[r2SCAN] orthorhombic Pt7Cu5 (Pmm2), Co_Pt defect (site 5 of 5), 14.3% Co doping: electronic density of states near the Fermi level (within about 0.4 eV) = 0.618 states/eV per atom, spin polarisation in the vicinity of the Fermi level = -18.60 %, net spin magnetization integrated over the cell = 2.626 Bohr magnetons, largest atomic spin magnetic moment = 2.191 Bohr magnetons
[rev-vdW-DF2] nickel(II) orthosilicate spinel: largest atomic spin magnetic moment = 1.557 Bohr magnetons; vs lab value: Ni2SiO4 (Pnma): ordered moment 2.03 μB (for Ni, 2 K, neutron powder diffraction)
[PBEsol] HfTi2Al2, slab model of the (100) surface, slab thickness of about 7 Å, surface indexed in the ordered cell: calculated bandgap = 0.00 eV
[r2SCAN] copper zinc tin sulfide (I4̄2m), Re incorporated on the Sn sublattice, 1 in 5: lattice parameter a = 5.385 Å, unit cell dimension c = 10.78 Å, mean dopant–neighbour distance over the 4 closest atoms = 2.266 Å, per-atom volume change ΔV/V0 = -1.391 %